First-principles data

1. Na2Ba2UO2S4 [P-1]: DFT-r2SCAN upper limit of the phonon spectrum 731 1/cm, frequency of the highest longitudinal optical (LO) mode at the Γ point 724 1/cm, phonon band center 197 1/cm, Debye temperature ΘD based on the mean phonon frequency ⟨ω⟩ 378 K, maximum phonon gap width Δω_max 281 1/cm, zero-point energy correction 36.7 meV atom⁻¹
2. calcium palladium phosphide CaPd2P2 [I4/mmm, No. 139]: DFT-r2SCAN upper limit of the phonon spectrum 457 1/cm, phonon band center 181 1/cm, Debye temperature ΘD based on the mean phonon frequency ⟨ω⟩ 348 K, maximum phonon gap width Δω_max 133 1/cm, zero-point energy correction 33.8 meV atom⁻¹, specific heat at constant volume at 298 K 0.366 kJ/(kg K); vs measured: Debye temperature = 278 K (single crystal, calorimetric, relaxation calorimetry)
3. mercury cadmium telluride Hg3CdTe4 [P-43m, No. 215]: r2SCAN+rVV10 (remark: may be too low, without LO-TO splitting) upper limit of the phonon spectrum 156 1/cm
4. barium calcium vanadium oxide BaCaV2O7 [Pnma, No. 62]: DFT-r2SCAN upper limit of the phonon spectrum 1001 1/cm, frequency of the highest longitudinal optical (LO) mode at the Γ point 1001 1/cm, phonon band center 371 1/cm, Debye temperature ΘD based on the mean phonon frequency ⟨ω⟩ 711 K, maximum phonon gap width Δω_max 154 1/cm, zero-point energy correction 68.9 meV atom⁻¹